First-principles data

| Compound | Space group | Case | Method | Remark | Result | experiment |
|---|---|---|---|---|---|---|
| cubic AlLa3C | Pm-3m | - | HSEsol | - | electronic density of states near the Fermi level (within about 0.2 eV) 0.499 states/eV per atom | - |
| trigonal MoNbSeTe3 | P3m1 | biaxial ε∥ = +3%, (0001) plane | optB86b-vdW | - | electronic density of states near the Fermi level (within about 0.2 eV) 0.623 states/eV per atom | - |
| tetragonal Ta3S2 | I4/mmm | - | SevenNet-l3i5 (machine-learned potential) | doubtful: it includes the strain energy of another functional's geometry | E_f -0.7 eV atom⁻¹ | - |
| ScTa3Ag4 | I4mm | - | HSE12 | - | volume per atom 18 A^3/atom | - |
| β-HgS | F-43m | +3% biaxial strain in the (001) plane, other dimensions held | LDA (VWN) | - | calculated band gap Eg 0.0 eV | HgS (F-43m): optical gap 0.54 eV (film, absorption edge from transmission and reflection) |
| monoclinic ZrSn2F8 | C2/m | - | LDA | doubtful | conduction-band effective mass 1.24 m₀ | - |
| tetragonal Zn2Rh2LaB | P4/mmm | - | PBEsol | - | bulk modulus B 140 GPa | - |
| orthorhombic MgCaSrPSb | Cmc21 | - | PBEsol | - | conduction-band effective mass 0.29 m₀ | - |